First-principles data

At the DFT (PBE) level, CoFePt2Ni4 (space group Pmmm, No. 47) (+1.6% biaxial strain in the (001) plane, other dimensions held) shows a calculated electronic band gap of 0.00 eV.
According to DFT (PBEsol), PtAgCu4 (space group Pm) (+0.5% biaxial strain in the (001) plane) has a length of lattice vector a of 4.447 Å, a length of lattice vector b of 2.752 Å, a c lattice constant of 6.389 Å, a volumetric mass density of 11.88 g/cm3, an average distance from each atom to its closest neighbor of 2.548 Å and a min. Pt–1NN distance of 2.598 Å.
According to DFT (PBEsol), B2AsPO8 (space group I-4, No. 82) has a volumetric mass density of 3.186 g/cm3, an average distance from each atom to its closest neighbor of 1.496 Å, a length of lattice vector a of 6.286 Å, a c lattice constant of 13.48 Å and an average B-site bond length (4 nearest neighbors) of 1.470 Å.
According to PET-MAD-S 1.6 (machine-learned potential), K2Na2PBr (space group P4mm, No. 99) has a G_VRH of 8.62 GPa, an E_Hill of 22.02 GPa, an elastic stiffness constant C11 of 39.91 GPa, an elastic stiffness constant C12 of -1.70 GPa, an elastic stiffness constant C13 of 12.55 GPa and an elastic stiffness constant C33 of 21.93 GPa.
According to MACE-MPA-0 (machine-learned potential), Fe2CoNi (space group P4/mmm, No. 123) (remark: without LO-TO splitting) has a highest Γ-point phonon frequency of 248 cm-1.
As measured, unstrained SnSe (Fm-3m) has a volume of 27.27 Å³/atom (diffraction). At the DFT-LDA level, orthorhombic SnSe (space group Pnma, No. 62) (-2.4% biaxial strain in the (100) plane) shows a volume of 24.8 Å³ per atom.
Experimentally, unstrained Mn2PtPd (alloy, P4/mmm) has an ordered moment of 4.09 μB (for Mn, 296 K, neutron powder diffraction). According to DFT (PBEsol), Mn2PtPd (space group Pmmm, No. 47) (+3.6% uniaxial strain along [100]) has a maximum site-projected spin moment of 3.615 μ_B, a strain-induced change in total energy of 9.238 meV atom⁻¹ and a tension-positive uniaxial stress of 5.673 GPa.
According to PET-OMat-S (machine-learned potential), NaAu (space group Fd-3m, No. 227) (on the lattice of NaIn) (remark: without LO-TO splitting) has a highest Γ-point phonon frequency of 133 cm-1.
As measured, unstrained MoP (P-6m2) has a volume of 14.35 Å³/atom (diffraction). According to DFT (PBE), MoP (space group P-6m2) (-2% uniaxial strain along [11-20]) has a volume of 14.5 Å³ per atom.
According to DFT-LDA, Zn2AsBr (space group R3m, No. 160) (+0.75% shear strain between [0001] and [1-100]) has an average distance from each atom to its closest neighbor of 2.396 Å, a min. Zn–1NN distance of 2.311 Å and a longest center-to-vertex distance in the Zn coordination polyhedron of 2.343 Å.
According to PBE+U, GdFe2SiC (space group Cmcm, No. 63) has a length of lattice vector a of 3.807 Å, a length of lattice vector b of 10.44 Å and a c lattice constant of 6.754 Å.
Measurements on unstrained Ni0.5Pt0.5 (alloy, Fm-3m) find a saturation moment per atom of 0.22 μB (average moment per atom). At the DFT (PBEsol) level, NiPt (space group P-6m2) (on the lattice of NiAg) shows a magnetic moment of 0.49 μB/atom.
At the r2SCAN meta-GGA level, IrCo2NiSi8 (space group C2/m, No. 12) shows a volume of 13.2 Å³ per atom.
At the DFT (PBEsol) level, CuCrS2 (space group R-3m, No. 166) (-3% uniaxial strain along [0001], other dimensions held) shows an electron effective mass m* of 0.84 m₀.
According to PBE+U, CaYVO4 (space group Cmcm) has a magnetic moment of 0.00 μB/atom.
When SiO2 (amorphous) is measured, the electron mass is 0.5 m_e (film, tunnelling effective mass, thermally grown thin oxide, Fowler-Nordheim tunnelling). According to DFT (PBE), β-quartz SiO2 (+1.5% uniaxial strain along [1-100]) has an electron effective mass m* of 0.52 m₀.